{"formula": "Al2InAs3", "sg": "P3m1, no. 156", "case": "-3% (0001) biaxial strain", "xc": "GFN1-xTB (tight binding)", "average volume per atom [Å³/atom]": 22.4}
{"formula": "NiZr", "sg": "P4/nmm, no. 129", "case": "external pressure of 7.5 GPa", "xc": "DFT-PBEsol", "average volume per atom [Å³/atom]": 15.2, "measured": "NiZr (Cmcm) at ambient pressure: volume 16.65 Å³/atom (diffraction)"}
{"formula": "Ni4Pt2FeCo", "sg": "Pmmm, no. 47", "xc": "EAM (force field)", "average volume per atom [Å³/atom]": 11.6}
{"formula": "SnTiPb2O6", "sg": "I4/m, no. 87", "case": "+0.5% (110) biaxial strain", "xc": "DFT (LDA)", "average volume per atom [Å³/atom]": 12.5}